Compound & Symmetry & Functional & Remark & top zone-centre optical mode [cm-1] & measured \\
\hline
rhombohedral Bi2Te3 & R-3m & optB86b-vdW & without LO-TO splitting & 138 & highest zone-centre phonon = 134 cm⁻¹ (single crystal, 298 K, A1g Raman mode, bulk, Raman spectroscopy) \\
rock-salt AgF & Fm-3m & SCAN & without LO-TO splitting & 192 & zone-centre TO phonon = 176 cm⁻¹ (low temperature) \\
monoclinic O4WZn & - & MS2 & without LO-TO splitting & 896 & highest zone-centre phonon = 906.9 cm⁻¹ (wolframite, highest Raman-active mode (Ag); infrared modes not listed, Raman spectroscopy) \\
InSb & - & r2SCAN & without LO-TO splitting & 174 & highest zone-centre phonon = 179.5 cm⁻¹ (300 K, THz-TDS and far-FTIR reflectivity) \\